Computed values

Crystal; Symmetry; System; Method; Remark; Result; experiment
rhombohedral ordered In0.4Ga0.6As0.6Sb0.4; #160; -0.75% uniaxial strain along [0001]; PBEsol; -; "energy relative to the unstrained cell 0.501 meV/atom; uniaxial stress, positive in tension -0.735 GPa"; -
Fe3Co4Ge2; P-3m1; -; PBEsol+SOC; -; magnetic moment 1.38 μB/atom; -
rhombohedral ordered In0.75Ga0.25Sb; #166; -; MGGAC; -; density of states within about 0.2 eV of the Fermi level 0.560 states/eV per atom; -
hexagonal Sc3CuSiS7; #173; +1.12% shear strain between [1-100] and [11-20]; r²SCAN; -; "mean distance to the nearest neighbour 2.249 Å; shortest distance from Cu to its first shell of neighbours 2.174 Å; longest distance from Cu to its first shell of neighbours 2.178 Å"; -
monoclinic CuAg2O; #12; -; MACE-MPA-0 (machine-learned potential); -; formation energy -0.14 eV/atom; -
Fe3CoPt2Ni2; Pmmm; -; PBEsol; -; longest distance from Fe to its first shell of neighbours 2.590 Å; -
monoclinic Na2VS2F; #12; at 4 GPa; r²SCAN; -; magnetic moment 0.00 μB/atom; -
hexagonal MnCo3; #194; -2% biaxial strain in the (0001) plane; r²SCAN; -; "density of states within about 0.2 eV of the Fermi level 0.824 states/eV per atom; spin polarisation near the Fermi level -65.06 %; largest spin moment on one atom 3.383 μB"; unstrained Co0.75Mn0.25 (alloy, Fm-3m): ordered moment 0.6 μB (for Co, average moment)
trigonal W2MoVTe8; #156; +1.5% biaxial strain in the (0001) plane; MS0; doubtful: so small a gap may close between the k-points; computed band gap 0.02 eV; -
monoclinic ThSnS3; #11; -; r²SCAN; -; bulk modulus 42 GPa; -
Sb6SeS5; P1; at 1 GPa; HSE06+D3(BJ); -; computed band gap 0.00 eV; -
Ca2ZnNSb; P21/m; +1% biaxial strain in the (100) plane, other dimensions held; optB88-vdW; -; "energy relative to the unstrained cell 1.800 meV/atom; mean in-plane stress, positive in tension 1.269 GPa"; -
monoclinic benzene (C6H6); -; +3% biaxial strain in the (001) plane; rVV10; -; "energy relative to the unstrained cell 0.619 meV/atom; mean in-plane stress, positive in tension 0.349 GPa"; -
Hf4CN; Cmmm; -; LAK; doubtful: it includes the strain energy of another functional's geometry; formation energy -1.00 eV/atom; -
monoclinic SnTa2Te5Se; #8; -; r²SCAN; -; density of states within about 0.2 eV of the Fermi level 0.363 states/eV per atom; -
orthorhombic TiNb6Ge; #38; -; PBEsol; -; volume 17.0 Å³/atom; -
hexagonal Nb2Cu; #194; at 20 GPa; SCAN; -; density of states within about 0.2 eV of the Fermi level 0.787 states/eV per atom; -
FeCo2Rh; I-4m2; -; SevenNet-l3i5 (machine-learned potential); -; "shear modulus (Hill average) 60.12 GPa; Young's modulus (Hill average) 161.6 GPa; elastic constant C11 209.4 GPa; elastic constant C12 174.3 GPa; elastic constant C13 127.8 GPa; elastic constant C33 271.4 GPa"; -
Cs2SnCl4I2; I4/mmm; -; PBEsol; -; volume 34.9 Å³/atom; -
orthorhombic cadmium tin diarsenide (CdSnAs2); #31; -; SevenNet-l3i5 (machine-learned potential); -; volume 29.7 Å³/atom; -
trigonal LaTiNi2Ge2; #164; -; r²SCAN; -; formation energy -0.80 eV/atom; -
triclinic Ag3Te6BrCl2; #1; -; r²SCAN; doubtful: it includes the strain energy of another functional's geometry; formation energy -0.22 eV/atom; -
cubic MgZrNi4; #216; -; revTPSS; -; volume 13.0 Å³/atom; -
cubic perovskite potassium tantalum oxide; -; +0.5% biaxial strain in the (110) plane; MACE-MPA-0 (machine-learned potential); -; "energy relative to the unstrained cell 0.712 meV/atom; mean in-plane stress, positive in tension 1.728 GPa"; -
monoclinic BaSF; #12; -; LDA; -; volume 21.3 Å³/atom; volume 22.68 Å³/atom (293 K, diffraction)
trigonal FeCoCd; #156; -; SOGGA11; -; magnetic moment 1.23 μB/atom; -
monoclinic Sc4Pd3Au; #6; -; HSE06; -; volume 19.1 Å³/atom; -
LiF5; I41/amd; -; r²SCAN; -; "density 2.490 g/cm³; mean distance to the nearest neighbour 1.739 Å; lattice constant a 5.504 Å; lattice constant c 8.974 Å; mean distance from the Li site to its 12 nearest neighbours 2.589 Å"; -
triclinic W2Mo2Ni; #1; -; MS-PBEl; doubtful: it includes the strain energy of another functional's geometry; formation energy 0.19 eV/atom; -
Al5GaN5As; P1; -; PET-OMAD-S+D3(BJ) (machine-learned potential); -; formation energy -1.01 eV/atom; -
CuO; C2/m; -; HSE06; doubtful; computed smallest direct gap 1.141 eV; -
trigonal SnS2O6; #164; -; SevenNet-l3i5+D3(BJ) (machine-learned potential); -; formation energy -1.22 eV/atom; -